Simulation summary

At the MACE-MPA-0 (machine-learned potential) level, C₂Nb₄PZn (P6̄m2, no. 187) shows a cell volume per atom of 14.3 Å³/atom.
At the PBEsol+D3(BJ) level, AuRbS₂ (P4/mbm, no. 127) shows a cell volume per atom of 24.4 Å³/atom.
According to PET-OMAD-S (machine-learned potential), AlB₂N₃ (Imm2, no. 44) (pressurized to 10 GPa) has a cell volume per atom of 7.0 Å³/atom.
According to GGA-PBEsol, AsFe₃Ni₃Sb₂ (P6̄, no. 174) (remark: not the ground state) has a cell volume per atom of 13.9 Å³/atom.
According to r²SCAN+D3(BJ)-ATM, Cu3AsS2Se2 (C2) has a cell volume per atom of 19.4 Å³/atom.
At the r²SCAN level, In5AlAs2Sb4 (P3m1) shows a cell volume per atom of 31.9 Å³/atom.
According to GGA-PBEsol, Ru₂Ti₃W (P4/mmm, no. 123) has a cell volume per atom of 14.6 Å³/atom.
According to vdW-DF-cx, Ag2PdF3Br (Amm2) has a cell volume per atom of 17.4 Å³/atom.
At the HISS level, AuBa₂CuO₄ (P4/mmm, no. 123) shows a cell volume per atom of 16.9 Å³/atom.
At the PBEsol+D3(BJ) level, AgBiLiNa (F4̄3m, no. 216) shows a cell volume per atom of 19.6 Å³/atom.
At the vdW-DF-cx level, SrAg2Au (R3m) shows a cell volume per atom of 24.0 Å³/atom.
According to LDA, Ag3Ge (Pm-3m) has a cell volume per atom of 16.3 Å³/atom.
At the r²SCAN level, HgCd2S2Se (Imm2) shows a cell volume per atom of 26.8 Å³/atom.
At the GGA-PBEsol level, Br₄Cs₅H (I4/m, no. 87) shows a cell volume per atom of 44.0 Å³/atom.
According to optPBE-vdW, LiNbO3-type LiO₃Ta (pressurized to 15 GPa) has a cell volume per atom of 9.8 Å³/atom. Experimentally, LiO3Ta (R3c) at ambient pressure has a volume of 10.57 Å³/atom (293 K, diffraction).
According to r²SCAN, ScAlN2 (P4/mmm) (at 2 GPa) has a cell volume per atom of 10.0 Å³/atom.
At the HSE level, Al₃BSb₄ (R3m, no. 160) (pressurized to 1 GPa) shows a cell volume per atom of 26.1 Å³/atom.
According to HSE, AuMgTa₂ (P4/mmm, no. 123) has a cell volume per atom of 18.0 Å³/atom.
According to PET-OMat-S (machine-learned potential), HfIr2Ga (I4/mmm) (-0.8% biaxial strain in the (001) plane) has a cell volume per atom of 15.8 Å³/atom.
According to GGA-PBEsol, GeS₃Sn₂ (Cm, no. 8) has a cell volume per atom of 22.3 Å³/atom.
At the HSE level, NaRbS₂Zn (P3m1, no. 156) shows a cell volume per atom of 26.4 Å³/atom.
According to GGA-PBEsol, CsNa₂O₆RbTi₂ (Amm2, no. 38) ([100] axis strained uniaxially by +3.6%) has a cell volume per atom of 15.5 Å³/atom.
At the Stillinger-Weber (force field) level, Cd₃S₂Te₂Zn (P3m1, no. 156) (pressurized to 1.5 GPa) shows a cell volume per atom of 27.1 Å³/atom.
According to LDA, wurtzite ZnS (P63mc) has a cell volume per atom of 18.7 Å³/atom. Experimentally, it has a volume of 19.81 Å³/atom (diffraction).